Computed values

LDA gives beta-Si3N4 (P63/m) (started as P63/m) a theoretical direct band gap of 4.313 eV. As measured, Si3N4 (cubic spinel, Fd-3m) has a band gap of 4.8 eV (powder, soft X-ray absorption and emission spectroscopy).
PBE gives 8H-SiC (P63mc) (-0.75% uniaxial strain along [11-20]) an atomic volume of 10.4 A^3/atom. Measurements on unstrained SiC (8-layer polytype, P63mc) find a volume of 10.34 Å³/atom (diffraction).
PBEsol predicts that CdMnSSe (Cm, monoclinic) ((001)-plane biaxial strain: -1.5%, cell clamped out of plane) has a mean distance to the closest neighbouring atom of 2.436 Å, a shortest bond length from S to its first coordination sphere of 2.352 Å and a distance from S to its farthest first-shell neighbor of 2.520 Å.
RPBE gives WTiV2O8 (Pm, monoclinic) (sheared by +3.6% between the [010] and [001] axes) a net magnetization of 0.27 μB/atom.
PBEsol predicts that AgNiPBr (R3m, rhombohedral) has a DOS within ~0.2 eV of EF of 0.625 states/eV per atom and a mean magnitude of the group velocity on the Fermi surface of 2.756 10⁵ m/s.
LDA gives Mo2SSe2Te (Pm) (remark: doubtful: it includes the strain energy of another functional's geometry) a ΔHf of -0.69 eV atom⁻¹.
PBE+U predicts that Co2PbSb3O8 (Ama2, orthorhombic) has a ΔHf of -1.56 eV atom⁻¹.
GFN1-xTB (tight binding) gives cubic InAs (F-43m, cubic) (sheared by +2.25% between the [001] and [110] axes) a strain energy Es of 0.810 meV per atom and a shear stress τ of 0.424 GPa.
PBE+D3(BJ) predicts that TaPtTe4 (P2/m, monoclinic) has a ΔHf of -0.21 eV atom⁻¹.
LDA predicts that CdZn5P4 (P-42m) has an atomic volume of 18.2 A^3/atom.
PBEsol predicts that TiGe3Si2N8 (Pm, monoclinic) has an average of the 4 shortest interatomic distances from the Ti site of 1.888 Å.
PBEsol predicts that RbLiMgF4 (P4/mmm, tetragonal) (8 GPa) has an a-axis lattice constant of 3.761 Å, a c-axis lattice parameter of 6.338 Å, a density ρ of 3.570 g/cc, a mean distance to the closest neighbouring atom of 2.036 Å, a shortest bond length from Li to its first coordination sphere of 1.880 Å and a distance from Li to its farthest first-shell neighbor of 1.880 Å.